DFT-r2SCAN predicts that AgTe2Se (I4/mmm) ([001] axis strained by -4.5%, remaining dimensions unchanged) has a mean distance to the closest neighbouring atom of 2.905 Å, a shortest Te–neighbor distance in the first coordination shell of 2.905 Å and a maximum first-shell bond length around tellurium of 2.931 Å.
PBEsol+D3 predicts that SnBiBr (P3m1) (external pressure of 1 GPa) has a density of states within about 0.2 eV of the Fermi energy of 0.422 states/eV per atom and a Fermi-surface average of vF of 8.163 10⁵ m/s.
DFT-PBEsol predicts that TiSe (P6_3/mmc) (under biaxial strain of -2.4% in the (0001) plane) has a lowest q = 0 optical phonon frequency ν_opt (minus sign if imaginary) of 178.5 cm⁻¹.
optB88-vdW gives W4Se5Te3 (Cm) a calculated energy band gap of 0.90 eV.
DFT-PBEsol gives SnCdGe2N4 (Cm) an atomic volume of 13.5 A^3/atom.
HSE06@PBE predicts that antifluorite K2ReBr6 (remark: not the ground state) has a highest spin magnetic moment among all atomic sites of 2.195 μB.
DFT-PBEsol predicts that LiVO2 (I4_1/amd) has a density of states within about 0.4 eV of the Fermi energy of 0.538 states/eV per atom and a highest spin magnetic moment among all atomic sites of 1.216 μB.
AM05 predicts that TlPbI2Br (P4/mmm) has a calculated energy band gap of 1.14 eV.
DFT-PBEsol gives YSc2N3 (Immm) a cell length a of 3.247 Å, a cell length b of 4.625 Å, a cell parameter along the c axis of 9.766 Å, a ρ of 5.001 g/cc, a mean distance to the closest neighbouring atom of 2.253 Å and a shortest Sc–neighbor distance in the first coordination shell of 2.224 Å.
As measured, Mg2Sn (Fm-3m) has a highest zone-centre phonon of 221 cm⁻¹ (antifluorite, ceramic, 300 K, Raman spectroscopy). PET-OMAD-S (machine-learned potential) predicts that cubic Mg2Sn (remark: without LO-TO splitting) has an ω_max(Γ) of 211 cm⁻¹.
DFT-PBEsol predicts that InScAl2O6 (Imm2) has an atomic volume of 9.7 A^3/atom.
DFT (LDA) gives 1T-TiSe2 (P-3m1) (+1.5% biaxial strain in the (0001) plane) a density of states within about 0.2 eV of the Fermi energy of 0.321 states/eV per atom, a Fermi-surface average of vF of 3.907 10⁵ m/s, a ΔE vs. the undeformed cell of 3.915 meV/atom and an average in-plane stress (tensile positive) of 2.129 GPa.
DFT (LDA) gives TiPtS2Se2 (P3m1) (keeping the ZrPtS2Se2 lattice) (remark: doubtful) a density of states within about 0.2 eV of the Fermi energy of 0.356 states/eV per atom.
DFT-PBEsol predicts that Ir3PdGeSi3 (Pm) has a density of states within about 0.2 eV of the Fermi energy of 0.229 states/eV per atom.
DFT-HSE06 predicts that Cd2InVO6 (C2/m) (+2% [001] uniaxial strain) has a calculated energy band gap of 2.49 eV.
DFT-PBEsol gives CdMg3STe3 (Pmm2) a directional harmonic mean hole mass ⟨1/mh*⟩⁻¹ of 0.535 m_0.
DFT-PBE gives YAgTe2 (P-42_1m) (-2% [110] uniaxial strain) a calculated energy band gap of 0.81 eV.
PBE+D3(BJ) predicts that IrCuAs2I2 (P2_1/c) (external pressure of 4 GPa) has a density of states within about 0.4 eV of the Fermi energy of 0.455 states/eV per atom.
DFT-r2SCAN gives In3GaN4 (Cm) a calculated Eg^dir of 0.206 eV.
DFT-PBE gives Pb5SeTe4 (I4/mmm) an atomic volume of 34.4 A^3/atom.
DFT-PBE gives Au3NbSe4 (P-43m) an elastic stiffness c44 of 13.27 GPa.
HSE06@PBE gives Hf3ZrO8 (Amm2) a calculated Eg^dir of 6.457 eV.
DFT (LDA) predicts that Ge5SSe2Te2 (Cm) (under biaxial strain of -4.5% in the (001) plane) has a ΔE vs. the undeformed cell of 19.46 meV/atom and an average in-plane stress (tensile positive) of -2.906 GPa.
DFT-PBEsol gives RuCuAl4 (Cmmm) (under biaxial strain of +2% in the (100) plane) a calculated energy band gap of 0.00 eV.
PBE+D3(BJ) predicts that ZrPtSe4 (P2/m) has an E_form of -0.76 eV per atom.
PET-OMat-S (machine-learned potential) predicts that Al4PBi2Sb (Pmm2) has a lowest q = 0 optical phonon frequency ν_opt (minus sign if imaginary) of 40.45 cm⁻¹.
HSE06@PBE predicts that GaAl2N2P (P2_1) (+1% [100] uniaxial strain) has a calculated energy band gap of 3.57 eV.
DFT-PBEsol gives Ge2BiSb3Te8 (Pm) an atomic volume of 29.4 A^3/atom.
MACE-MPA-0+D3(BJ) (machine-learned potential) predicts that Sc2ZnSnO6 (P-6m2) (remark: without LO-TO splitting) has an ω_max(Γ) of 653 cm⁻¹.
MACE-MPA-0 (machine-learned potential) predicts that Ce2MnN2Cl2 (I4/mmm) has a Voigt–Reuss–Hill shear modulus of 35.57 GPa, a Hill-averaged Young's modulus of 89.70 GPa, an elastic stiffness c11 of 159.5 GPa, an elastic stiffness c12 of 60.06 GPa, an elastic stiffness c13 of 37.89 GPa and an elastic stiffness c33 of 57.20 GPa.
PET-OMAD-S (machine-learned potential) gives YScAuGa (P-43m) an atomic volume of 20.4 A^3/atom.
RPBE predicts that NaSbSTe (Pmm2) has a calculated energy band gap of 0.00 eV.